Benchmark for Rb2GeS3 (C2/m)

### Volume
| source | value | notes |
|---|---|---|
| expt. | 30.40 Å³/atom | 296 K, diffraction |
| AM05 | 31.78 Å³/atom | calculated |
| PBE | 32.27 Å³/atom | calculated |
| MACE-MPA-0+D3(BJ) (machine-learned potential) | 30.47 Å³/atom | calculated |
| the RPA on the volume (on PBEsol's orbitals) | 30.07 Å³/atom | calculated |
| HSE06+D3 | 29.01 Å³/atom | calculated |
| r2SCAN+rVV10 | 29.96 Å³/atom | calculated |
| r2SCAN | 31.05 Å³/atom | calculated |
| PBEsol | 30.03 Å³/atom | calculated |
| rev-vdW-DF2 | 30.24 Å³/atom | calculated |
| PET-OMat-S (machine-learned potential) | 32.46 Å³/atom | calculated |
| HSE06 | 31.82 Å³/atom | calculated |